Calculated properties

ZnGa2S4 (zinc thiogallate) (Fd-3m) was studied in HSE12, where its computed smallest direct gap equals 2.848 eV. Within GGA-PBEsol, Ba2TiGeO6 (P4/mmm) is found to have a computed smallest direct gap of 2.537 eV. Within r²SCAN+D3(BJ), C7H6N4S (P-1) (at 1 GPa) is found to have a computed smallest direct gap of 2.131 eV. O6 Pd2 Se1 Te1 (Cm) was studied in GW (G0W0@HSE06), where its computed smallest direct gap equals 3.040 eV. chloranil (C6Cl4O2) (at 3 GPa) was studied in HLE16, where its computed smallest direct gap equals 1.503 eV. La2 Mg1 Se6 Si1 (R-3) was studied in HSE, where its computed smallest direct gap equals 1.253 eV. Within HSE, 1T-TiSeS (P3m1) (remark: doubtful) is found to have a computed smallest direct gap of 0.792 eV. orthorhombic cesium lead tribromide (-2.4% uniaxial strain along [010], other dimensions held) was studied in SOGGA11-X, where its computed smallest direct gap equals 5.449 eV and its 50th-percentile optical transition energy equals 8.993 eV. Al2 As3 Ga4 Sb3 (P3m1) was studied in r²SCAN (remark: doubtful: the gap is so narrow that the bands may be crossed or inverted), where its computed smallest direct gap equals 0.065 eV. stannite-type CZTSe was studied in HSE, where its computed smallest direct gap equals 0.622 eV. In experiments on Cu2ZnSnSe4 (kesterite, I-4), the band gap is 1.0 eV (approximate value). Within DSH, C18H8S4 (P21/c) is found to have a computed smallest direct gap of 3.542 eV. Within HSE, As1 Ga4 P1 Sb2 (Amm2) (at 1 GPa) is found to have a computed smallest direct gap of 0.779 eV and a 50th-percentile optical transition energy of 4.464 eV. Ga4 N7 Y3 (R3m) was studied in HSE, where its computed smallest direct gap equals 1.950 eV and its hole eff. mass (directional harmonic avg.) equals 0.593 m_e. Within HSE, In1 S1 Se1 (P21/c) is found to have a computed smallest direct gap of 2.478 eV and a hole eff. mass (directional harmonic avg.) of 0.963 m_e. Within DFT-LDA, Se5 Te3 W4 (Cm) is found to have a computed smallest direct gap of 1.057 eV. Within HSE12, RbTlZn2As2 (P-3m1) is found to have a computed smallest direct gap of 1.355 eV. orthorhombic lead dichloride (+2.25% shear strain between [010] and [100]) was studied in GLLB-SC, where its computed smallest direct gap equals 6.467 eV. When unstrained PbCl2 (orthorhombic, Pnma) is measured, the band gap is 4.86 eV (5 K, from n=1 and n=2 excitons, assumed hydrogenic, exciton series). Within HSEsol, Ge2 Sb2 Se5 (Cm) is found to have a computed smallest direct gap of 0.383 eV. Hf2 O8 Si1 Ti1 (P2/m) (at 6 GPa) was studied in rev-vdW-DF2, where its computed smallest direct gap equals 2.228 eV. Be3 S4 Te2 Zn3 (P3m1) (-0.75% biaxial strain in the (0001) plane) was studied in HSE, where its computed smallest direct gap equals 2.348 eV, its ΔE vs. the undeformed cell equals 1.144 meV per atom and its ⟨σ∥⟩ (tension positive) equals -1.101 GPa. RbCaCl3 (rubidium calcium chloride) (P4/mbm) was studied in PBE0, where its computed smallest direct gap equals 7.330 eV. Within GGA-PBEsol, CdZn3O4 (Cm) is found to have a computed smallest direct gap of 0.253 eV. Measurements on CdZn3O4 (alloy, P63mc) find a band gap of 2.46 eV (film, near-band-edge luminescence). PH3 (phosphorus trihydride) (Ama2) was studied in sX-LDA, where its computed smallest direct gap equals 4.864 eV. Within HSE06+D3, CuCN (P6mm) (remark: doubtful: two programs disagree under rev-vdW-DF2) is found to have a computed smallest direct gap of 3.454 eV.